With GGA-PBE, we obtain for a (010)-oriented HfIrSi₂ surface (Pmn2₁, no. 31) (11.5 Å film) a mean nearest-neighbour distance of 2.514 Å, a z_max − z_min of the slab's atomic positions of 10.02 Å and a smallest interatomic separation of 2.363 Å.
Calculations on a (001) slab of periclase (magnesia) (10.5 Å film) with WC (remark: doubtful: it includes the strain energy of another functional's geometry) yield a specific surface energy of 0.98 J m-2. Experiment gives it a surface energy of 1.2 J/m² (rock-salt, (001) face).
Calculations on scandium aluminate (ScAlO₃) (R3c, no. 161) with GGA-PBE yield a calculated largest energy gap near the Fermi level of 4.670 eV and a calculated HOMO-LUMO energy gap ΔEHL of 4.670 eV.
Calculations on monoclinic CoGe (C2/m) with GGA-PBEsol yield an a of 11.53 Å, a unit cell dimension b of 3.711 Å, a unit-cell edge length c of 4.864 Å, a mass density of 8.515 g/cm^3, a mean nearest-neighbour distance of 2.365 Å and a lattice parameter β (conventional cell) of 99.62 °. When it is measured, a = 11.65, b = 3.807, c = 4.945 Å (on the paper's own axes) and the density is 8.24 g/cm³ (Ni3Sn4 type, pycnometric).